Calculated properties

r²SCAN0 run on Y8Al7RhO24 [P-1, No. 2] finished: calculated bandgap energy = 5.92 eV
HSE06 with spin-orbit coupling run on Lu3BiSe2 [P-3m1, No. 164] finished: calculated bandgap energy = 0.00 eV
r²SCAN+rVV10 run on Ca3TlN [Pm-3m, No. 221], (110)-oriented surface finished: workfunction = 2.52 eV
DFT (LDA) run on SrNi4Sn2 [I4/mcm] finished: density = 8.27 g/cc, E_compound − E_competing phases = -17 meV per atom, density of states at the Fermi energy = 0.64 per eV per atom
the study of adsorption in HSE06 (starting from r²SCAN's structures) run on Cs2KZrOF5 [I4mm, No. 107], (100)-oriented surface (remark: at this coverage) finished: hydrogen adsorption energy calculated with the HSE06 hybrid functional = 1.35 eV
DFT (r2SCAN) run on MnP-type NiSi [Pnma], (011) surface (remark: on (011), next to Si) finished: energy of dissociatively adsorbed H2 with adjacent fragments, using the r²SCAN functional = -1.26 eV
DFT (r2SCAN) run on Mg3CdSe4 [Pmn21] finished: net magnetization = 0.00 Bohr magnetons per atom
DFT (r2SCAN) run on Dy3Sc2Te7 [C2/m, No. 12] finished: elongation of the Wulff shape = 1.04, Wulff shape flatness = 1.112, fractional area of the dominant set of symmetry-equivalent faces on the Wulff polyhedron = 37 %, average surface energy γ_avg of the Wulff particle = 0.45 J/m², E_form (5 nm NP) = -1.428 eV/atom, sphericity (Wulff construction) = 0.90
derived from HSE06, and from the study of self-trapping (r²SCAN, with the carrier's self-interaction removed), with any spin-orbit correction run on cubic ZrO2 finished: calculated energy gap, corrected for any spin-orbit coupling, minus the depth of the self-trapped electron state below the CBM = 4.02 eV
DFT (r2SCAN) run on ZrVO4 [P2/c, No. 13], (111)-oriented surface finished: surface energy γ = 1.25 J/m²
r²SCAN+rVV10, with faces that a learned potential relaxed and DFT didn't run on SrAg8Ga4 [I4/mmm] finished: 5 nm particle formation energy from slabs optimized with a machine learning potential rather than DFT = 0.014 eV/atom
DFT (r2SCAN) run on Ag16Mg8Ga7SbF56 [C2/m, No. 12] finished: enthalpy of formation = -2.52 eV/atom
DFT (r2SCAN) run on Tl2SrO4 [Pnma, No. 62] finished: enthalpy of formation = -1.49 eV/atom
DFT (r2SCAN) run on KLuW2O8 [C2/c, No. 15] finished: net magnetization = 0.00 Bohr magnetons per atom
r²SCAN+rVV10 run on CuV2Te4 [Fd-3m, No. 227], (100)-oriented surface finished: surface energy γ = 0.56 J/m²
HSEsol run on FeIn31O32 [I4mm] finished: density = 6.10 g/cc, E_compound − E_competing phases = 22 meV per atom
DFT (r2SCAN) run on Ca2HfO4 [Pbam, No. 55], (130)-oriented surface finished: surface energy γ = 1.32 J/m²
r²SCAN, against HSE06's band edges run on post-perovskite MgGeO3 [Cmcm, No. 63], vanadium-for-Ge substitution finished: donor ionization energy ΔE_D from the conduction band edge = 2.62 eV, depth ΔE of the deepest defect level from the closer of E_c and E_v = 2.11 eV, acceptor ionization energy = 3.30 eV
DFT (r2SCAN) run on Pt3In2 [P63/mmc, No. 194], species: H2S finished: −ΔE_rxn for H2S uptake = 0.42 eV per molecule, H2S mass uptake (step 1) = 25.1 %
DFT (r2SCAN) run on Pt3Te2 [Cmcm, No. 63] finished: density = 13.99 g/cc, E_compound − E_competing phases = 238 meV per atom, E_coh per atom = 4.38 eV/atom, density of states at the Fermi energy = 0.44 per eV per atom
DFT (r2SCAN) run on sudburyite (PdSb) [P63/mmc], (11-20) surface finished: workfunction = 4.75 eV
DFT (r2SCAN) run on Fe3Co4 [I4/mmm, No. 139] finished: elongation of the Wulff shape = 1, Wulff shape flatness = 1, fractional area of the dominant set of symmetry-equivalent faces on the Wulff polyhedron = 32 %, average surface energy γ_avg of the Wulff particle = 2.79 J/m², E_form (5 nm NP) = 0.059 eV/atom, sphericity (Wulff construction) = 0.95
hybrid DFT (HSE06) run on BaMg2Sb2 [P-3m1, No. 164] finished: calculated E_g (direct) = 2.11 eV, calculated E_g (with SOC) = 1.14 eV
r²SCAN+rVV10 run on SrAl2Sb2O7 [R32, No. 155] finished: enthalpy of formation = -2.56 eV/atom
r²SCAN+rVV10, averaged at 300 K run on MgSnO3 [R3c] finished: mean hole effective mass m_h* = 2.96 m_0
r²SCAN+rVV10 run on Te2SO7 [Pmn21, No. 31] finished: volume per atom = 14.2 Å3/atom [expt.: volume 14.33 Å³/atom (diffraction)]
DFT (r2SCAN) run on VCo [Pm-3m, No. 221] finished: density = 7.57 g/cc, E_compound − E_competing phases = -48 meV per atom, E_coh per atom = 4.85 eV/atom, density of states at the Fermi energy = 0.42 per eV per atom
DFT (r2SCAN) run on Pt2MnSi [Cmcm, No. 63] finished: bulk modulus B = 185 GPa
a search for surface states (r²SCAN) run on CuNbO3 [Cmcm, No. 63] (remark: a learned potential puts a cut that couldn't be used 0.24 J/m² lower; the crystal distorts in a learned potential) finished: calculated in-gap extent of unoccupied surface states below the bulk CBM = 0.00 eV, calculated extent of occupied surface states into the band gap = 0.00 eV, calculated energy range of the band gap covered by surface states = 0.00 eV
DFT (r2SCAN) run on CrGa2 [I4/mmm, No. 139], (110)-oriented surface finished: surface energy γ = 0.69 J/m²
r²SCAN+rVV10 run on LiBeN [P21/c] finished: net magnetization = 0.00 Bohr magnetons per atom
DFT (r2SCAN) run on Nb3Si [I-4, No. 82], (001)-oriented surface finished: surface energy γ = 2.45 J/m²